According to r²SCAN, the (10-10) surface of NiAs-type MnSb [P63/mmc] has an E_surf of 0.77 J m⁻². According to PBEsol, Nb5N6 [P63/mcm, hexagonal] has a rigidity modulus of 173 GPa and an E of 434 GPa. At the the study of adsorption in HSE06 (starting from r2SCAN's structures) level, the (11-20) surface of 4H-silicon carbide shows an E_ads(H) from HSE06 of -0.93 eV. At the r²SCAN level, Ni8Ge16B [P1] (no spin) shows a crystal density of 7.35 g/cm³, a crystal binding energy relative to isolated atoms of 4.22 eV per atom and an electronic DOS g(EF) of 0.311 per eV per atom. According to r2SCAN+rVV10, Hf6CO [P-31c, trigonal] has a net magnetization of 0.00 μ_B/atom. At the r2SCAN+rVV10 level, KAgBi2O4 [C2, monoclinic] shows an atomic volume of 16.8 Å³ per atom. At the G0W0@r2SCAN (with r2SCAN's spin-orbit coupling added) level, chalcopyrite ZnSiAs2 [I-42d] shows a calculated lowest direct energy gap at the G0W0 level including spin–orbit interaction of 1.81 eV and a calculated G₀W₀+SOC gap difference Eg(direct) − Eg(fundamental) of 0.00 eV. At the r²SCAN level, tau-Nb2Co21B6 shows a net magnetization of 0.86 μ_B/atom. According to HSE06, Ba3GeO [Pnma, orthorhombic] has a calculated minimum direct band gap of 0.64 eV, a calculated energy gap including spin-orbit interaction of 0.63 eV, a crystal density of 5.35 g/cm³ and a decomposition energy ΔEd (compound minus competing phases) of -24 meV per atom. In experiments on it, the optical gap is 0.58 eV (at an unstated temperature, by diffuse reflectance, on a polycrystal). At the r2SCAN+U level, Mn3(BO3)2 [Pnnm] shows an E_f of -2.36 eV per atom. At the PBEsol level, the (211) surface of NiGaAl [F-43m, cubic] (no spin) shows an E_surf of 1.48 J m⁻². At the r²SCAN level, the (111) surface of Mo3Ni [Pm-3n, cubic] (no spin) shows an E_surf of 2.86 J m⁻². At the r²SCAN level, hexagonal iron germanide [P6/mmm, hexagonal] shows an atomic volume of 14.6 Å³ per atom. In experiments on FeGe (P213), the volume is 12.89 Å³/atom (diffraction). According to HSE06, Ba4Hf3O10 [I4/mmm, tetragonal] has a calculated minimum direct band gap of 5.31 eV. According to r²SCAN, TbAu6Zn6 [Immm, orthorhombic] has an E_f of -0.41 eV per atom. At the r2SCAN+rVV10 level, Na2Y2B2TeO10 [P21/c, monoclinic] shows a crystal density of 4.36 g/cm³, a decomposition energy ΔEd (compound minus competing phases) of -16 meV per atom and a crystal binding energy relative to isolated atoms of 5.90 eV per atom. In the lab, it shows a density of 4.339 g/cm³ (calculated from X-ray cell, X-ray diffraction). According to r²SCAN, cubic pyrochlore calcium pyroniobate has a rigidity modulus of 101 GPa and an E of 248 GPa. At the HSE06 level, BaZnS2 [Pnma, orthorhombic] (carriers: electrons) shows a HSE06 electron effective mass along the lightest direction of 0.31 m_e, a largest principal electron effective mass (HSE06) of 0.83 m_e, a conduction-band DOS effective mass from HSE06 of 0.49 m_e, an assured electron density-of-states effective mass (HSE06) of 0.49 m_e, an electron complexity factor (HSE06) of 1.1 and an assured HSE06 conduction-band complexity factor of 1.1. At the r²SCAN level, Cu7Be [P4/mmm, tetragonal] shows a bulk modulus K of 161 GPa. According to r²SCAN, murchisite (Cr5S6) [P-31c] has a largest site-resolved magnetic moment of 3.41 Bohr magnetons, a Js of 0.22 T, a magnitude of the spin polarization at the Fermi level of 13 % and a lowest energy among non-FM spin configurations, referenced to FM of -34 meV per magnetic atom. In the lab, it shows an ordered moment of 2.78 μB (for Cr, 4.2 K, Cr III site) and a saturation moment per atom of 0.05 μB (ordered NiAs type, maximum value, in ferrimagnetic state above 158 K). At the r²SCAN level, the (121) surface of Pt7Sn(SO4)8 [P-1, triclinic] (remark: perhaps lowered by a distortion) shows an E_surf of 0.52 J m⁻². According to HSE06, gallium(III) selenide [P61, hexagonal] has a calculated minimum direct band gap of 1.94 eV and a calculated energy gap including spin-orbit interaction of 1.90 eV. In experiments on Ga2Se3 (α, sphalerite, F-43m), the smallest direct gap is 2.1 eV. In experiments on Ga2Se3 (β, Cc), the band gap is 1.98 eV (300 K, electrical). At the r²SCAN level, ScCu4Sn [F-43m, cubic] shows a crystal density of 7.95 g/cm³, a decomposition energy ΔEd (compound minus competing phases) of 98 meV per atom, a crystal binding energy relative to isolated atoms of 4.02 eV per atom and an electronic DOS g(EF) of 0.64 per eV per atom. According to r²SCAN, Co3InSn2 [P6/mmm, hexagonal] has a bulk modulus K of 110 GPa. At the r²SCAN level, TiFe48Sn15 [Fmm2, orthorhombic] shows an E_f of 0.07 eV per atom. According to HSEsol, Cu2Al2Se3S [C2, monoclinic] has a calculated band gap Eg of 2.47 eV. At the r2SCANh level, ZnMn2Se4 [Fd-3m, cubic] shows a calculated band gap Eg of 0.00 eV. According to r²SCAN, a V_{Se}× center in Pt2Se3 [R-3m, rhombohedral] (Se-rich) has a defect formation enthalpy ΔHf of 1.82 eV. According to PBEsol, HfZr4N6 [C2/m, monoclinic] has an E_f of -1.77 eV per atom. According to r²SCAN, BaSrCo2O6 [P-6m2, hexagonal] (remark: the magnetic order is undecided) has a net magnetization of 0.20 μ_B/atom. According to first-order quasi-harmonic phonons in HSE06 (with r2SCAN's k-mesh correction), β-Ga2O3 [C2/m] has a V(300 K) from first-order QHA with HSE06 of 10.63 Å³ per atom and a proportion of the positive thermal expansion contribution cancelled by negative-Grüneisen phonons at 300 K in HSE06 of 3 %. Experimentally, it has a volume of 10.44 Å³/atom (273 K, diffraction). According to r²SCAN, CaIn5O8 [R-3m, rhombohedral] has a net magnetization of 0.00 μ_B/atom.